First-principles data

1. inverse Heusler Fe₂CoGa: BLYP volume 12.3 Å³/atom; vs experiment: Fe2CoGa (Fm-3m): volume 11.99 Å³/atom (diffraction)
2. wolframite-type MgWO4 (P2/c): vdW-DF-cx volume 11.0 Å³/atom; vs experiment: volume 11.00 Å³/atom (diffraction)
3. rock-salt LiBr (Fm-3m): MS2 volume 20.0 Å³/atom; vs experiment: volume 20.81 Å³/atom (diffraction)
4. orthorhombic CsCu₂I₃ (Cmcm, No. 63): PBE0 volume 37.9 Å³/atom; vs experiment: volume 34.94 Å³/atom (diffraction)
5. wurtzite zinc sulphide: LDA volume 18.6 Å³/atom; vs experiment: volume 19.81 Å³/atom (diffraction)
6. rutile manganese(II) fluoride: vdW-DF2 volume 13.9 Å³/atom; vs experiment: volume 13.11 Å³/atom (diffraction)
7. γ-lithium aluminum oxide: PBE+D3 volume 10.4 Å³/atom; vs experiment: volume 10.52 Å³/atom (diffraction)
8. chalcopyrite AgInS2 (I-42d): r²SCAN volume 24.6 Å³/atom; vs experiment: volume 24.16 Å³/atom (diffraction)
9. nantokite (copper(I) chloride): HSEsol volume 19.1 Å³/atom; vs experiment: volume 19.90 Å³/atom (diffraction)
10. scheelite-type barium molybdate: r2SCAN0 volume 16.6 Å³/atom; vs experiment: volume 16.67 Å³/atom (298 K, diffraction)
11. LiCuVO4 (Imma): RPBE (remark: it relaxed far from the starting structure) volume 13.3 Å³/atom; vs experiment: volume 10.26 Å³/atom (diffraction)
12. ferroelectric lithium niobate: AM05 volume 10.6 Å³/atom; vs experiment: volume 10.61 Å³/atom (293 K, diffraction)
13. orthorhombic mercuric sulfate (Pmn2₁, No. 31): optB86b-vdW volume 13.0 Å³/atom; vs experiment: volume 12.59 Å³/atom (diffraction)
14. CsTa3O6(SeO3)2 (P-3m1): rVV10 volume 15.9 Å³/atom; vs experiment: volume 15.47 Å³/atom (293 K, diffraction)
15. HfAu3 (Pmmn): r²SCAN volume 17.9 Å³/atom
16. tetragonal dinickel boride (I4/mcm, No. 140): PET-OMATPES (a learned potential that was trained on r2SCAN), at its own relaxed structure and not DFT's volume 8.5 Å³/atom; vs experiment: volume 8.82 Å³/atom (diffraction)